HSE06 predicts that Ca₂PbSe₃ (P3̄m1, No. 164) has a calculated band gap of 2.35 eV. r2SCANh gives CaMg₃H₄N₄ (P2, No. 3) a calculated band gap of 3.41 eV. PBEsol+SOC gives NaCaLuH₆ (P6̄, No. 174) (-0.5% (0001) biaxial strain) a calculated band gap of 2.95 eV. When Mg3V2O8 (Cmce) is measured, the optical gap is 3.85 eV (fundamental absorption boundary, optical absorption). DD-RSH-CAM predicts that magnesium orthovanadate (Cmce, No. 64) has a calculated band gap of 6.97 eV. In experiments on unstrained Cu2CdSiS4 (Pmn21), the band gap is 2.52 eV (powder, UV/Vis/NIR diffuse reflectance). M05-2X gives wurtz-stannite Cu₂CdSiS₄ (uniaxially strained by +1.5% along [010]) a calculated band gap of 5.06 eV. optB88-vdW gives In₄AlAsBi₄ (R3m, No. 160) a calculated band gap of 0.00 eV. When Cd0.2Zn0.8Se (alloy, zincblende, F-43m) is measured, the band gap is 2.37 eV (film, 300 K, spectroscopic ellipsometry). HSE06 predicts that CdZn₄Se₅ (R3m, No. 160) (-2.25% (0001) biaxial strain) has a calculated band gap of 1.84 eV. LDA gives PbBrI (R3̄m, No. 166) (P = 2 GPa) a calculated band gap of 1.57 eV.